When the (001) surface of SrPd2As2 [P4/mmm] is calculated with r2SCAN meta-GGA, the workfunction is 2.54 eV.
We ran B3LYP-D3(BJ) on trimethylgermanium dimethylamide (100 °C) and found that its ETS on oxide is 0.00 eV and its ΔE_rxn on oxide is -0.65 eV.
When PrNiGe [Pnma] is calculated with r2SCAN meta-GGA (remark: 4f moments left out), the magnetic moment per atom is 0.00 Bohr magnetons per atom.
We ran r2SCAN meta-GGA on monoclinic RhSiAs [#14] and found that its crystallographic density Dx is 7.09 g/cm3, its energy relative to competing phases is 123 meV atom⁻¹, its cohesive energy is 4.81 eV atom⁻¹ and its total DOS at the Fermi energy is 0.26 per eV per atom.
When monovacancy (3-fold site) in HfO2 of thickness 5 nm atop SiO2 of thickness 3.35 nm is calculated with HSE06 defect levels and relaxation energies in a Poisson and trap-rate device model, the program/erase window is 4.73 V, the common logarithm of the retention lifetime in seconds is 7.72 and the log₁₀(t_erase/s) is 0.0798.
When tetragonal LaIrSi3 [#107] is calculated with r2SCAN meta-GGA, the crystallographic density Dx is 7.61 g/cm3, the energy relative to competing phases is -60 meV atom⁻¹, the cohesive energy is 5.90 eV atom⁻¹ and the total DOS at the Fermi energy is 0.31 per eV per atom.
When orthorhombic RbCu2Si [#65] is calculated with r2SCAN+rVV10, the formation energy from the elements is -0.02 eV atom⁻¹.
We ran r2SCAN+rVV10 on rhombohedral NaScTe2 [#166] and found that its crystallographic density Dx is 4.72 g/cm3, its energy relative to competing phases is -95 meV atom⁻¹ and its cohesive energy is 3.99 eV atom⁻¹.
We ran r2SCAN+rVV10 on 3R-AgScO2 and found that its crystallographic density Dx is 5.63 g/cm3, its energy relative to competing phases is -24 meV atom⁻¹ and its cohesive energy is 5.80 eV atom⁻¹.
When SnSe, doped with 10^19.05 cm⁻³ Na, grown at 700 °C with anion share 0.6 is calculated with our DFT code (r2SCAN), the log10 p (cm^-3) is 20.18, the base-10 logarithm of the equilibrium solubility in cm⁻³ is 20.62 and the thermodynamic supersaturation is -0.444 eV.
When orthorhombic Sr2CdAs2 [#36] is calculated with r2SCAN meta-GGA, the magnetic moment per atom is 0.00 Bohr magnetons per atom.
When δ-AuSn [#194] is calculated with r2SCAN, with faces that a learned potential relaxed and DFT didn't, the formation energy of a 5 nm nanoparticle from MLIP-relaxed slabs (no DFT relaxation) is 0.040 eV atom⁻¹.
When trigonal Li2HfN2 [#164] is calculated with HSE06 hybrid DFT, the theoretical energy gap is 2.93 eV.
When the (001) face of tetragonal CaScSn [#139] is calculated with DFT (PBE), the workfunction is 2.92 eV.
We ran r2SCAN+rVV10 on orthorhombic Zr2Ga3Te [#63] and found that its magnetic moment per atom is 0.00 Bohr magnetons per atom.
We ran r2SCAN meta-GGA on an interstitial H atom (H_i) in orthorhombic LaBO3 and found that its binding energy for single-H insertion is -2.65 eV, its change in cell volume induced by one extra hydrogen atom is 3.4 Å^3 and its total magnetic moment of the cell with one extra H atom relative to the pristine cell is 1 μB.
When the (111) surface of Pa3U [Pm-3m] is calculated with DFT (PBE), the surface energy is 1.52 J m-2.
In the lab, Na3PO4 (P-421c) shows a cohesive energy of 3550.7 kJ/mol (enthalpy of atomisation at 298.15 K). We ran r2SCAN meta-GGA on rhombohedral Na3PO4 [#161] and found that its crystallographic density Dx is 2.71 g/cm3, its energy relative to competing phases is 29 meV atom⁻¹ and its cohesive energy is 4.59 eV atom⁻¹.
Measurements on Zn2GeO4 (R-3) find a band gap of 4.68 eV. When tetragonal Zn2GeO4 [#122] (start: r²SCAN) is calculated with G0W0@r2SCAN, the lowest direct r2SCAN+G0W0 bandgap is 4.51 eV and the energy difference between the lowest direct and fundamental quasiparticle gaps (G₀W₀, r²SCAN starting point) is 0.05 eV.
We ran DFT-LDA on hexagonal Cu2Ta3PS4 [#187] and found that its formation energy from the elements is -0.92 eV atom⁻¹.
When Be- and N-doped BP (N_Be = 10^19 cm⁻³, N_N = 10^18.5 cm⁻³, T_growth = 975 °C, anion share = 0.5) is calculated with VASP (PBEsol), the log10 p (cm^-3) is 18.82, the acceptor ionization energy is 0.0710 eV, the base-10 logarithm of the equilibrium solubility in cm⁻³ is 15.38 and the thermodynamic supersaturation is 1.39 eV.
We ran r2SCAN meta-GGA on hexagonal BaPd5 [#191] and found that its magnetic moment per atom is 0.00 Bohr magnetons per atom.
When the (001) face of tetragonal ErZrRu2 [#123] is calculated with PET-MAD, on a structure that it relaxed and DFT didn't, the ΔE_ads of N* (MLFF energy, MLFF-optimised geometry) is -0.70 eV.
When rhombohedral LiLaTe2 [#166] is calculated with HSE06 hybrid DFT, the theoretical smallest direct band-gap energy Eg,dir is 2.63 eV.
In the lab, Pd3Pb (Pm-3m) shows a volume of 16.16 Å³/atom (diffraction) and a formation enthalpy of -0.307 eV per atom (give or take 0.032, by direct synthesis calorimetry). We ran DFT-LDA on Cu3Au-type Pd3Pb (compare: elements) and found that its LDA equilibrium volume is 15.99 Å³ per atom and its formation energy in the local density approximation is -0.307 eV atom⁻¹.
We ran HSE06+D3 on trigonal Hg3SiO2F6 [#164] and found that its formation energy from the elements is -1.95 eV atom⁻¹.
When triclinic NaMgSbO4 [#2] (element: Na, temperature: 600, vacancies: 2) is calculated with PET-MAD corrected by r2SCAN, by classical dynamics, the log₁₀ D*(Na) (value or upper bound, 600 K, 2% Na vacancies, MD with a DFT-corrected MLIP) is -6.46 cm²/s, the logarithm of the sodium ion conductivity (or its upper limit) at 600 K with 2% vacancies on the sodium sublattice is -1.86 log₁₀ of S/cm and the activation energy for Na diffusion with 2% Na vacancies from MD with a DFT-corrected potential is 0.31 eV.
When hexagonal antiperovskite LiBa3N is calculated with DFT (PBE), the magnetic moment per atom is 0.00 Bohr magnetons per atom.
We ran r2SCAN+rVV10 on the (100) surface of ZrTeSe [F-43m] and found that its workfunction is 5.34 eV.
Measurements on CuI (F-43m) find a cohesive energy of 2.65 eV per atom. Measurements on CuI (marshite, F-43m) find a density of 5.67 g/cm³. We ran r2SCAN+rVV10 on CuI [P42/mnm] and found that its crystallographic density Dx is 5.83 g/cm3, its energy relative to competing phases is 51 meV atom⁻¹ and its cohesive energy is 2.94 eV atom⁻¹.
We ran r2SCAN+rVV10 on monoclinic Li4OsO6 [#12] and found that its V/N is 9.2 Å³ per atom.
We ran r2SCAN meta-GGA on trigonal Hf2CoCuGe2 [#156] and found that its theoretical energy gap is 0.00 eV.